First-principles data

According to GGA-PBEsol, gallium phosphide (I4mm) (remark: without LO-TO splitting) has a highest zone-center phonon of 313 cm⁻¹. Experimentally, GaP (zinc blende, F-43m) has a highest zone-centre phonon of 367.3 cm⁻¹ (300 K, Raman scattering).

At the GGA-PBEsol level, W₂Si₃C₅ (R3m) (remark: without LO-TO splitting) shows a highest zone-center phonon of 835 cm⁻¹.

At the GGA-PBEsol level, Al₄NP₂Sb (P4̄m2) (+1.6% biaxial strain in the (110) plane) (remark: without LO-TO splitting) shows a highest zone-center phonon of 471 cm⁻¹.

According to HSE06, CuCdAlS₃ (Cm) (+1% biaxial strain in the (001) plane) (remark: without LO-TO splitting) has a highest zone-center phonon of 471 cm⁻¹.

At the r²SCAN level, Pd₃Ga (Pm3̄m) (remark: without LO-TO splitting) shows a highest zone-center phonon of 221 cm⁻¹.

According to PET-OMat-S+D3(BJ) (machine-learned potential), 2H-tungsten diselenide (P6₃/mmc) (+1.5% biaxial strain in the (0001) plane) (remark: without LO-TO splitting) has a highest zone-center phonon of 302 cm⁻¹. Experimentally, unstrained WSe2 (P63/mmc) has a highest zone-centre phonon of 310 cm⁻¹ (resonant Raman scattering).

According to GGA-PBEsol, Sr₂H₃Br (P3̄m1) (remark: without LO-TO splitting) has a highest zone-center phonon of 998 cm⁻¹.

At the HSE06+D3(BJ) level, AuNO₂F₆ (P2/m) (at 2 GPa) (remark: without LO-TO splitting) shows a highest zone-center phonon of 2526 cm⁻¹.

According to GGA-PBEsol, wolframite-type nickel molybdate (-2% biaxial strain in the (001) plane) (remark: not the ground state; without LO-TO splitting) has a highest zone-center phonon of 788 cm⁻¹. Measurements on unstrained NiMoO4 (P2/c) find a highest zone-centre phonon of 852 cm⁻¹ (polycrystal, 295 K, Raman spectroscopy).

According to r²SCAN, NiAs-type aluminum arsenide (+2.4% biaxial strain in the (0001) plane, other dimensions held) (remark: without LO-TO splitting) has a highest zone-center phonon of 402 cm⁻¹. Measurements on unstrained AlAs (zinc blende, F-43m) find a highest zone-centre phonon of 363 cm⁻¹ (Raman).

According to HSE06, Ti2HfC3 (Immm) (remark: without LO-TO splitting) has a highest zone-center phonon of 699 cm⁻¹.

According to GGA-PBEsol, MgScZr₂ (Pmm2) (remark: without LO-TO splitting) has a highest zone-center phonon of 238 cm⁻¹.

According to HSE06+D3(BJ), Hf2TiS5Se (Cm) (+4.5% uniaxial strain along [100]) (remark: without LO-TO splitting) has a highest zone-center phonon of 357 cm⁻¹.

At the GGA-PBEsol level, Sc3Hf2AlRh6 (Immm) (-3.6% biaxial strain in the (010) plane) (remark: without LO-TO splitting) shows a highest zone-center phonon of 294 cm⁻¹.

At the SevenNet-0 (machine-learned potential) level, AgSnSeF (P4/nmm) (remark: without LO-TO splitting) shows a highest zone-center phonon of 221 cm⁻¹.

At the vdW-DF-cx level, HfSeH₂ (R3m) (remark: without LO-TO splitting) shows a highest zone-center phonon of 1420 cm⁻¹.

According to r²SCAN, KAg₂YCl₆ (R3̄) (on the lattice of KAg2BiCl6) (remark: without LO-TO splitting) has a highest zone-center phonon of 250 cm⁻¹.

According to r²SCAN, cesium hexabromotungstate(V) (R3̄m) (remark: without LO-TO splitting) has a highest zone-center phonon of 231 cm⁻¹.

At the HSE06 level, Cs₂SnCl₂I₂ (I4/mmm) (+0.8% biaxial strain in the (100) plane) (remark: without LO-TO splitting) shows a highest zone-center phonon of 112 cm⁻¹.

At the PET-OMAD-S (machine-learned potential) level, BaSr4O5 (C2/m) (remark: without LO-TO splitting) shows a highest zone-center phonon of 403 cm⁻¹.

At the PET-OMat-S (machine-learned potential) level, TaCu2 (I4/mmm) (remark: without LO-TO splitting) shows a highest zone-center phonon of 209 cm⁻¹.

At the GFN1-xTB (tight binding) level, Al4P2AsSb (Amm2) (remark: without LO-TO splitting) shows a highest zone-center phonon of 414 cm⁻¹.

At the r²SCAN level, Ba2BiTaO6 (C2/m) (remark: without LO-TO splitting) shows a highest zone-center phonon of 774 cm⁻¹.

According to SevenNet-0 (machine-learned potential), YSc₂In₃Se₆ (C2/m) (remark: without LO-TO splitting) has a highest zone-center phonon of 200 cm⁻¹.